First-principles data

| formula | space group | case | method | remark | result | observed |
|---|---|---|---|---|---|---|
| TiSi | Cmmm, No. 65 | - | PBEsol | - | volume 14.2 Å³/atom | - |
| InB3Sb4 | Pm, No. 6 | - | PET-MAD-S 1.6 (machine-learned potential) | - | bulk modulus 74 GPa | - |
| ordered Ge0.75Si0.25 | P3m1, No. 156 | (0001) in-plane biaxial strain of +1.5%, no out-of-plane cell relaxation | LDA | - | lowest optical phonon at the zone centre (negative if imaginary) 53.41 cm⁻¹ | - |
| VMoSTe3 | P3m1 | on the lattice of WMoSTe3 | r2SCAN | doubtful: the gap is so narrow that the bands may be crossed or inverted | calculated band gap 0.11 eV | - |
| Ag5Cl4Br | C2/m | - | vdW-DF-cx | - | mean electron effective mass 0.25 m_e | - |
| CaCu5-type LaCu5 | P6/mmm | - | r2SCAN | - | density of states within about 0.2 eV of the Fermi level 0.652 states/eV per atom | - |
| Zr2SiN4 | Pm | - | PET-OMAD-S (machine-learned potential) | without LO-TO splitting | highest zone-center phonon frequency 929 cm-1 | - |
| Cd2TiSnO6 | R3, No. 146 | under biaxial strain of +1.6% in the (0001) plane | PBEsol | - | energy relative to the unstrained cell 5.134 meV/atom; mean in-plane stress, positive in tension 4.780 GPa | - |
| SnSi4C5 | R3m | +1.2% biaxial strain in the (10-10) plane | PET-OMAD-S (machine-learned potential) | - | energy relative to the unstrained cell 4.653 meV/atom; mean in-plane stress, positive in tension 5.341 GPa | - |
| BaS | P63/mmc, No. 194 | starting from the NiAs-type structure | GW (G0W0 from PBE) | - | calculated smallest direct gap 3.718 eV | BaS (NaCl structure, Fm-3m): smallest direct gap = 3.94 eV (2 K, at X) |
| PdNiSi2 | Pmn21, No. 31 | under biaxial strain of -1% in the (100) plane | vdW-DF-C09 | - | calculated band gap 0.00 eV | - |
| ordered Mg0.25Cd0.5Zn0.25O | Cm, No. 8 | -2.25% strain along the [100] axis, no transverse cell relaxation | PBEsol | - | energy relative to the unstrained cell 3.975 meV/atom; uniaxial stress, positive in tension -3.870 GPa | - |
| Ba2TiVS6 | P-3m1 | +2% biaxial strain in the (0001) plane | PBEsol | - | calculated band gap 0.00 eV | - |
| GaInAsBi | R3m | - | PBE | doubtful | elastic constant C44 19.14 GPa; Poisson's ratio (Hill average) 0.286; longitudinal speed of sound in a polycrystal 3.354 km/s; transverse speed of sound in a polycrystal 1.836 km/s; elastic Debye temperature 193.4 K | - |
| 4H-ZnS | P63mc | started as P63mc | PBEsol | - | volume 19.2 Å³/atom | volume = 19.81 Å³/atom (4-layer polytype, diffraction) |
| WS2 | P63/mmc, No. 194 | - | PET-MAD-S 1.6+D3(BJ) (machine-learned potential) | - | lowest optical phonon at the zone centre (negative if imaginary) 27.12 cm⁻¹ | - |
| MnSO4 | Cmcm | spins alternating (001) planes | PBE | doubtful: it includes the strain energy of another functional's geometry | energy relative to the ferromagnetic start -17.10 meV per Mn atom | - |
| zinc-blende Sn0.5Ge0.5 | - | - | revPBE | doubtful | density of states within about 0.2 eV of the Fermi level 0.048 states/eV per atom | - |
| MoReS2Se2 | P3m1, No. 156 | - | PBE+D3(BJ) | - | density of states at the Fermi level 0.513 states/eV per atom | - |
| NbW2MoSi8 | P2/m | +0.5% biaxial strain in the (010) plane | PBE | - | density of states within about 0.4 eV of the Fermi level 0.210 states/eV per atom | - |
| ordered ScTe0.5Se0.5 | P3m1, No. 156 | [1-100] axis strained uniaxially by -2.25% | optB88-vdW | - | density of states within about 0.4 eV of the Fermi level 0.598 states/eV per atom | - |
| rock-salt ScAs | Fm-3m, No. 225 | - | PBE | - | lattice constant a 5.489 Å; density 4.815 g/cm³; mean distance to the nearest neighbour 2.744 Å | a = 5.487 Å (NaCl type) |
| MgHgF4 | Cmmm | -0.8% biaxial strain in the (100) plane | LDA | - | calculated smallest direct gap 2.432 eV | - |
| RuCo3NiSi10 | Cm | -2% uniaxial strain along [010] | PBEsol | - | volume 12.9 Å³/atom | - |
| cubic double perovskite ScPb2TaO6 | - | - | PBE | - | volume 13.8 Å³/atom | - |
| C3Si | R3m | - | HSE06 | - | calculated smallest direct gap 4.165 eV | - |
| HfNbSi2O8 | P-4m2 | - | PBE | - | formation energy -2.37 eV/atom | - |
| VS2 | - | sheet, +3% biaxial strain in its plane | HSE06 | - | net magnetic moment 0.33 μB/atom | - |
| Bi2RuScO6 | P4/mmm, No. 123 | at p = 8 GPa | HSEsol | - | net magnetic moment 0.12 μB/atom | - |
| zinc-blende InAs | - | under biaxial strain of -0.8% in the (001) plane | PBEsol | - | energy relative to the unstrained cell 0.817 meV/atom; mean in-plane stress, positive in tension -0.595 GPa | - |
| HfTa3 | Cmmm, No. 65 | [001] axis strained uniaxially by +3% | PBE | - | density of states within about 0.2 eV of the Fermi level 1.501 states/eV per atom | - |
| GaBNP | P3m1, No. 156 | at p = 2 GPa | rev-vdW-DF2 | - | change in volume -4.136 % | - |